Calculated properties

Q: What does r2SCAN+U+rVV10 give for triclinic GdMn₂Na₃O₆ [P1̄]?
A: The enthalpy of formation is -2.32 eV per atom.

Experiment gives NaNO2 (Imm2) an optical gap of 3.22 eV (77 K, optical absorption onset).
Q: What does DD-r2SCANH give for NaNO2 [Imm2]?
A: The calculated VBM–CBM gap is 7.65 eV.

Q: What does r2SCAN meta-GGA give for MgNiCrO4 [Imma]?
A: The theoretical density is 4.66 g/cc, the cohesive energy per atom is 5.16 eV per atom and the total density of states (TDOS) at EF is 0.45 per eV per atom.

Q: What does r2SCAN meta-GGA give for SrPbO3 [R-3] (remark: the crystal is unstable)?
A: The O₂ release energy is 1.33 eV per molecule.

When BCuS2 (I-42d) is measured, the band gap is 3.61 eV (powder, UV-Vis diffuse reflectance).
Q: What does r2SCANh give for orthorhombic BCuS₂ [Pna2₁]?
A: The calculated VBM–CBM gap is 3.13 eV.

In experiments on LaCoO3 (R-3c), the formation enthalpy is -1232 kJ/mol (powder, 298.15 K, acid solution calorimetry).
Task: estimate the DFT (PBEsol) result for LaCoO3 [R-3c].
Answer: enthalpy of formation -2.32 eV per atom

Task: estimate the r2SCAN meta-GGA result for tetragonal BeH₄Mg [I4₁/amd].
Answer: theoretical density 1.26 g/cc and cohesive energy per atom 2.65 eV per atom

Task: estimate the DFT (PBEsol) result for Ca2YF7 [P-1].
Answer: magnetic moment per atom 0.00 μ_B/atom

Q: What does r2SCAN meta-GGA give for LiEu2Si3 [C2/m]?
A: The theoretical density is 5.04 g/cc, the signed distance to the hull of all other phases (positive above) is 0 meV atom⁻¹, the cohesive energy per atom is 3.91 eV per atom and the total density of states (TDOS) at EF is 0.60 per eV per atom.

Q: What does r2SCAN+U give for CsMnCl4 [P4/mmm]?
A: The enthalpy of formation is -1.59 eV per atom.

Task: estimate the r2SCAN meta-GGA result for orthorhombic B₂Cr₃Re [Pmc2₁].
Answer: volume 9.9 Å³/atom

Task: estimate the r2SCAN+rVV10 result for rhombohedral S₅Sc₃UZr [R3m].
Answer: volume 18.3 Å³/atom